Task: estimate the HSE06 result for CdIn₃AsTe₄ (space group P1).
Answer: theoretical bandgap 1.35 eV

Q: What does HSE06 give for CdGaSbTe (space group R3m)?
A: The theoretical bandgap is 0.69 eV.

Task: estimate the an optimally tuned hybrid with spin-orbit coupling result for CuP₂ (copper diphosphide) (space group P2₁/c).
Answer: theoretical bandgap 1.38 eV
Measurements on CuP2 (P21/c) find a band gap of 1.51 eV (optical absorption edge at room temperature).

Q: What does DD-r2SCANH give for CNSOF₅ (space group Pnma)?
A: The theoretical bandgap is 8.96 eV.

Task: estimate the r2SCAN+rVV10 result for chalcopyrite copper aluminum selenide.
Answer: theoretical bandgap 1.52 eV
Experiment gives it a band gap of 2.5 eV (optical absorption and thermoreflectance).

Q: What does r2SCAN give for Y₇V₈AsO₃₂ (space group I-4)?
A: The theoretical bandgap is 2.81 eV.

Q: What does G0W0 with spin-orbit coupling give for Al₂SbP (space group I-42d)?
A: The theoretical bandgap is 1.98 eV.

Task: estimate the HSE06 result for NaSbF4 (space group P21/c).
Answer: theoretical bandgap 5.57 eV

Q: What does r2SCAN give for RbNa₂BN₂ (space group I4/mmm)?
A: The theoretical bandgap is 2.62 eV.

Q: What does HSE06 give for TlFeO₃ (space group Pnma)?
A: The theoretical bandgap is 1.61 eV.

Task: estimate the r2SCAN result for Ca₄Sb₂Te (space group I-42d).
Answer: theoretical bandgap 1.61 eV

Q: What does r2SCAN give for Cs₆Ge₂O₇ (space group P2₁/c)?
A: The theoretical bandgap is 3.75 eV.